DFT results

formula  symmetry  case  measured  theory  result
niobium selenide (Nb3Se4)  P63/m  -  -  MS0  density of states N(E) averaged over approximately EF ± 0.4 eV 0.416 states/eV per atom
scheelite-type zirconium(IV) silicate  -  Ru substituting for Zr, on 1 of 4 sublattice sites  undoped ZrSiO4 (phase not stated): band gap 6.5 eV  TASK  theoretical width of the largest electronic gap close to EF 1.194 eV; theoretical HOMO-LUMO gap 0.734 eV
Ag-Cu-Al compound Ag3CuAl3  I4mm  -  -  r²SCAN  lattice parameter a 2.964 Å; lattice parameter c 24.68 Å
magnesium zinc oxide (MgZnO2)  Pmma  B substituting for Zn (site 1 of 2), on 1 of 8 sublattice sites  MgZnO2 (alloy, P63mc): band gap 4.5 eV (film)  HSE  theoretical width of the largest electronic gap close to EF 3.473 eV; theoretical HOMO-LUMO gap 0.000 eV